DFT results

When GaIn2N3 (space group I4/mmm) is calculated with DFT (r2SCAN), the hole mass (harmonic mean over directions) is 0.875 m_e. We ran vdW-DF on Ni2CaAs2 (space group I4/mmm) and found that its energy of formation is -0.59 eV/atom. When ordered Mg0.5Zn0.5O (space group P4/mmm) ([001]–[100] shear strain: +1.5%) is calculated with DFT (r2SCAN) (remark: doubtful), the hole mass (harmonic mean over directions) is 0.765 m_e. When half-Heusler titanium cobalt antimonide (space group F-43m) is calculated with DFT (LDA), the energy of formation is -0.79 eV/atom. We ran GLLB-SC on vacancy-ordered double perovskite Cs2SnCl6 (space group Fm-3m) (at 6 GPa) and found that its mean electron mass is 0.41 m_e. When potassium tantalate (KTaO3) (space group Pm-3m) (P = 6 GPa) is calculated with PET-OMAD-S (machine-learned potential), the bulk modulus is 218 GPa. When KTaO3 (Pm-3m) at ambient pressure is measured, the bulk modulus is 230 GPa. We ran revTPSS on Pb3STe2 (space group P-3m1) and found that its energy of formation is -0.44 eV/atom. When AuGa2 (space group Fm-3m) is calculated with revTPSS, the volume is 18.8 Å³/atom. In experiments on it, the volume is 18.57 Å³/atom (diffraction). We ran BLYP on B2PN (space group Pmc21) (remark: doubtful: it includes the strain energy of another functional's geometry) and found that its energy of mixing from BN and BP in the P63mc structure is 448.3 meV/atom. We ran vdW-DF2 on NbAlHf2N4 (space group I-4m2) (remark: doubtful: it includes the strain energy of another functional's geometry) and found that its energy of formation is -1.44 eV/atom. When sodium hexafluoroantimonate (NaSbF6) (space group Fm-3m) (uniaxially strained by -1.5% along [111]) is calculated with HSE06@PBE, the calculated band gap is 7.71 eV. We ran GFN1-xTB (tight binding) on ordered InP0.5As0.5 (space group R-3m) and found that its lowest optical phonon at the zone centre (negative if imaginary) is 130.1 cm⁻¹. When magnesium arsenide (Mg3As2) (space group C2/m) is calculated with DFT-PBEsol, the bulk modulus is 57 GPa. We ran DFT-PBEsol on O3-ScNaO2 (-1% (0001) biaxial strain) and found that its lattice constant a is 3.115 Å, its lattice constant c is 16.32 Å, its density is 3.632 g/cm³, its mean distance to the nearest neighbour is 2.188 Å, its shortest distance from O to its first shell of neighbours is 2.113 Å and its longest distance from O to its first shell of neighbours is 2.113 Å. As measured, unstrained ScNaO2 (R-3m) has a = 3.166, c = 16.27 Å (diffraction). When ordered Mg0.5Zn0.5Se (space group R-3m) is calculated with GLLB-SC, the mean electron mass is 0.25 m_e. When IrCuAl2 (space group P4/mmm) (on the lattice of NiCuAl2) is calculated with DFT-PBEsol (remark: without LO-TO splitting), the top optical phonon is 443 cm-1. When hcp Ca (space group P63/mmc) (started as hcp) is calculated with DFT-PBEsol, the density is 1.632 g/cm³, the mean distance to the nearest neighbour is 3.853 Å, the lattice constant a is 3.853 Å, the lattice constant c is 6.344 Å and the shortest distance from Ca to another atom is 3.853 Å. When it is measured, a = 3.99 Å (hcp, Mg type). When Ca (Fm-3m) is measured, the density is 1.56 g/cm³ (293 K). When InNaSe2 (space group R-3m) is calculated with HSE06@PBE, the calculated smallest direct gap is 2.066 eV. When B2NAs (space group P-4m2) (-1% (001) biaxial strain) is calculated with DFT-PBEsol, the elastic constant C44 is 205.6 GPa, the energy relative to the unstrained cell is 2.738 meV/atom, the mean in-plane stress, positive in tension is -4.579 GPa, the Poisson's ratio (Hill average) is 0.179, the longitudinal speed of sound in a polycrystal is 9.639 km/s and the transverse speed of sound in a polycrystal is 6.028 km/s. When Hg2MgTe3 (space group I-4m2) is calculated with DFT-PBE (remark: without LO-TO splitting), the top optical phonon is 245 cm-1. When Li4H3I (space group Pm-3m) is calculated with PET-OMAD-S (machine-learned potential), the bulk modulus is 31 GPa. When Pd2LaGe2 (space group I4/mmm) is calculated with DFT (r2SCAN), the lattice constant a is 4.388 Å, the lattice constant c is 10.11 Å, the density is 8.477 g/cm³ and the mean distance to the nearest neighbour is 2.689 Å. In the lab, it shows a = 4.338, c = 10.063 Å (CeAl2Ga2 type). We ran DFT-PBEsol on IrAgCu2 (space group I-4m2) and found that its density is 13.20 g/cm³, its mean distance to the nearest neighbour is 2.625 Å, its lattice constant a is 3.712 Å, its lattice constant c is 7.801 Å and its mean distance from the Ir site to its 12 nearest neighbours is 2.670 Å. We ran PET-OMAD-S (machine-learned potential) on O3-RhNaO2 (space group R-3m) (remark: without LO-TO splitting) and found that its top optical phonon is 512 cm-1.